{"formula": "GaBAs2", "sg": "#115", "case": "uniaxially strained by -2.4% along [110]", "xc": "DFT-LDA", "atomic volume [Å³ per atom]": 17.3}
{"formula": "α-titanium", "sg": "#194", "case": "-3.6% (0001) biaxial strain", "xc": "DFT-LDA", "atomic volume [Å³ per atom]": 15.5, "lab value": "unstrained Ti (P63/mmc): volume 17.66 Å³/atom (diffraction)"}
{"formula": "Hf2TiC2N", "sg": "#156", "xc": "PET-OMAD-S (machine-learned potential)", "atomic volume [Å³ per atom]": 11.2}
{"formula": "fluorite calcium difluoride", "xc": "SCAN", "atomic volume [Å³ per atom]": 13.3, "lab value": "volume 13.58 Å³/atom (diffraction)"}
{"formula": "rock-salt barium monosulfide", "sg": "#225", "case": "+1.5% (111) biaxial strain", "xc": "DFT (PBE)", "atomic volume [Å³ per atom]": 34.7, "lab value": "unstrained BaS (Fm-3m): volume 32.58 Å³/atom (diffraction)"}
{"formula": "KYS2", "sg": "#166", "xc": "WC", "atomic volume [Å³ per atom]": 25.0, "lab value": "volume 25.54 Å³/atom (293 K, diffraction)"}
{"formula": "PdMgF6", "sg": "#148", "xc": "DFT-LDA", "atomic volume [Å³ per atom]": 11.2, "lab value": "volume 12.06 Å³/atom (diffraction)"}
{"formula": "wurtzite carborundum", "case": "+1.6% (0001) biaxial strain", "xc": "DFT (PBEsol)", "atomic volume [Å³ per atom]": 10.7, "lab value": "unstrained SiC (P63mc): volume 10.34 Å³/atom (diffraction)"}
{"formula": "wurtzite CdTe", "sg": "P63mc", "case": "at 4.5 GPa", "xc": "Stillinger-Weber (force field)", "atomic volume [Å³ per atom]": 30.2, "lab value": "CdTe (F-43m) at ambient pressure: volume 34.01 Å³/atom (diffraction)"}
{"formula": "defect chalcopyrite cadmium aluminum selenide", "xc": "DFT-LDA", "atomic volume [Å³ per atom]": 24.3, "lab value": "volume 25.20 Å³/atom (diffraction)"}
{"formula": "zinc-blende aluminium arsenide", "xc": "PBE+D3(BJ)", "atomic volume [Å³ per atom]": 22.8, "lab value": "volume 22.67 Å³/atom (diffraction)"}
{"formula": "zirconium(IV) silicate (ZrSiO4)", "sg": "#141", "xc": "PET-OMAD-S (machine-learned potential)", "atomic volume [Å³ per atom]": 10.9, "lab value": "volume 10.99 Å³/atom (diffraction)"}